DFT results

PET-OMAD-S (machine-learned potential) gives 1T-PtTe2 (remark: without LO-TO splitting) a highest phonon wavenumber at q = 0 (without LO–TO splitting) of 172 cm^-1.

In experiments on CuBr (P63mc), the volume is 23.77 Å³/atom (diffraction). PBEsol predicts that CuBr [#186] has a mean atomic volume of 22 Å3/atom.

When unstrained AlAs (F-43m) is measured, the band gap is 2.16 eV. GLLB-SC gives AlAs ([111] axis strained uniaxially by -0.5%) a theoretical band gap of 2.5 eV.

r2SCAN gives tetragonal BaO2 ((001) biaxial strain, ε∥ = +2.4%, ε⊥ = 0) a lowest optical phonon frequency at Γ (imaginary shown as negative) of 129.9 cm^-1.

PBEsol gives B2 LuAu ((001) biaxial strain, ε = +1.5%) an in-plane ρλ product of 11.01 10⁻¹⁶ Ω m², an out-of-plane (c-axis) ρλ product of 12.47 10⁻¹⁶ Ω m² and an average in-plane stress (σxx + σyy)/2 (tensile > 0) of 2.325 GPa.

PBE predicts that AgCuSn2 [#164] has an E_f of 0.0 eV atom⁻¹.

non-SCC DFTB (tight binding) gives BN [F-43m] (-2% biaxial strain in the (111) plane) an electron effective mass of 0.47 m_e.

PBEsol+SOC gives YZnSn [#194] (remark: doubtful: it includes the strain energy of another functional's geometry) an E_f of -0.6 eV atom⁻¹.

r2SCAN gives B2 RuAl (remark: without LO-TO splitting) a highest phonon wavenumber at q = 0 (without LO–TO splitting) of 323 cm^-1.

MACE-MPA-0 (machine-learned potential) predicts that NiPtCu2 [#139] has a lowest optical phonon frequency at Γ (imaginary shown as negative) of 130.5 cm^-1.

MACE-MPA-0 (machine-learned potential) predicts that GeC [#166] has a mean atomic volume of 13 Å3/atom.

r2SCAN gives CoB [#221] a density of states within about 0.2 eV of the Fermi energy of 0.395 states/eV per atom, a mean Fermi speed of 2.944 10⁵ m/s, a free-carrier plasma energy averaged over all directions of 5.034 eV and a bulk resistivity × MFP, directional mean of 11.77 10⁻¹⁶ Ω m².

PBEsol gives Y3LuPt4Sb4 [P-43m] a ρ_calc of 10.29 g/cm³, a mean nearest-neighbour distance of 2.809 angstrom, a unit-cell parameter a of 6.510 angstrom, an average nearest-neighbor distance around Y (CN = 4) of 2.828 angstrom and an average nearest-neighbor distance around Lu (CN = 4) of 2.790 angstrom.

Experiment gives AlN (P63mc) a volume of 10.43 Å³/atom (diffraction). PBEsol gives AlN a mean atomic volume of 10 Å3/atom.

GFN1-xTB (tight binding) predicts that rock-salt TiN [Fm-3m] (-3.6% uniaxial strain along [110]) has an E(ε) − E(0) of 10.61 meV per atom and a longitudinal stress in uniaxial tension (+) or compression (−) of -10.83 GPa.

r2SCAN predicts that Ca2N [#166] has an in-plane ρλ product of 21.93 10⁻¹⁶ Ω m² and an out-of-plane (c-axis) ρλ product of 293.8 10⁻¹⁶ Ω m².